GGA-PBE gives the (100) surface of AgIn (C2/m) (7.2 Å film) a work function φ of 4.14 eV.

LDA predicts that the (001) face of ZrS (zirconium monosulfide) (P4/nmm, #129) (d_slab = 16.1 Å) has a work function φ of 3.62 eV.

In the lab, MnB2 (P6/mmm) shows a work function of 4.13 eV (298 K). GGA-PBE gives the (11-20) surface of MnB2 (P6/mmm) (4.5 Å film) (remark: not the ground state) a work function φ of 5.58 eV.

GGA-PBE gives the (110) surface of AuIn4 (Ccce) (11.4 Å film) a work function φ of 3.97 eV.

LDA predicts that a slab cut parallel to the (11-20) plane of NbN (niobium mononitride) (~9 Å thick) has a work function φ of 4.35 eV.

r²SCAN predicts that a nanosheet of TaMoTeSe3 (remark: doubtful) has a work function φ of 5.53 eV.

LDA gives a nanosheet of ReSSe (P-3m1, #164) (N = 4 layers) a work function φ of 4.52 eV.

WC predicts that the ordered Hf0.5Zr0.5N(11-20) surface (P-6m2, #187) (d_slab = 9.5 Å) has a work function φ of 3.22 eV.

WC gives a slab cut parallel to the (10-10) plane of AgTiGe (thickness ≈ 12 Å, indices referred to the ordered cell) a work function φ of 3.63 eV.

GGA-PBEsol gives the 1H-CaAlSi(11-20) surface (d_slab = 4.2 Å) a work function φ of 3.80 eV.

GGA-PBE gives the h-TiAl2(100) surface (d_slab = 7.9 Å) a work function φ of 4.21 eV.

GGA-PBEsol predicts that the (010) surface of PtPdSi2 (Pmn21) (11.1 Å film) has a work function φ of 4.91 eV.

GGA-PBEsol predicts that a slab cut parallel to the (0001) plane of TaGe2 (tantalum digermanide) (≈9 Å thick, Ge → Si substitution at the outermost Ge sites) has a work function φ of 4.42 eV.

GGA-PBEsol predicts that the FeB-type hafnium monosilicide(100) surface (d_slab = 13.7 Å) has a work function φ of 2.83 eV.

LDA predicts that the Mn3Pt(0001) surface (P63/mmc, #194) (d_slab = 4.0 Å) (remark: doubtful) has a work function φ of 5.46 eV.

LDA predicts that the FeB-type titanium monosilicide(010) surface (Pnma, #62) (d_slab = 3.6 Å) has a work function φ of 4.51 eV.

GGA-PBEsol predicts that a neutral P-on-Fe antisite in a sheet of FePS3 (iron phosphorus trisulfide) (calculated in a cell of 30 atoms) has a work function φ of 4.58 eV.

r²SCAN predicts that the (100) surface of TiMo (Cmmm) (9.5 Å film) has a work function φ of 3.65 eV.

GGA-PBE predicts that a slab cut parallel to the (110) plane of MoNi (parent-cubic {100} orientation, thickness of about 11 Å, with replacement of the outermost nickel by silver) has a work function φ of 4.68 eV.

GGA-PBEsol predicts that the η-diiron carbide(001) surface (d_slab = 5.6 Å) has a work function φ of 4.61 eV.

GGA-PBEsol gives the TiTaRu2(110) surface (Fm-3m, #225) (d_slab = 8.8 Å) a work function φ of 4.64 eV.

r²SCAN gives the (100) surface of MnFeCo (I4mm) (7.0 Å film) a work function φ of 3.79 eV.

GGA-PBEsol gives the (110) face of NbAs2 (niobium diarsenide) (I4/mmm, #139) (d_slab = 9.6 Å) a work function φ of 4.31 eV.

GGA-PBE gives the NaCl-type yttrium bismuthide(001) surface (d_slab = 6.3 Å) a work function φ of 3.97 eV.

GGA-PBE gives a sheet of TaIrTe4 (Pmn21) (2 layers) a work function φ of 4.16 eV.

When TaS2 (P63/mmc) is measured, the work function is 5.6 eV. r²SCAN gives a sheet of 2H-TaS2 (P63/mmc) (3 layers) a work function φ of 6.10 eV.

r²SCAN predicts that a slab cut parallel to the (010) plane of CoTe2 (cobalt ditelluride) (~9 Å thick) has a work function φ of 4.89 eV.

GGA-PBE predicts that the (100) surface of HfNiSi2 (Pmn21) (5.8 Å film) has a work function φ of 4.25 eV.

r2SCAN+rVV10 gives the HfNbCN(11-20) surface (R3m, #160) (d_slab = 6.3 Å) a work function φ of 3.58 eV.

GGA-PBEsol gives the (100) surface of ScInN2 (C2/m) (9.7 Å film) a work function φ of 4.02 eV.

LDA gives a slab cut parallel to the (111) plane of NiAg3 (≈9 Å thick, Ag → Cu substitution at the outermost Ag sites) a work function φ of 4.86 eV.

BLYP gives the V2MnFe(110) surface (P4/mmm, #123) (d_slab = 4.0 Å) (remark: doubtful) a work function φ of 3.81 eV.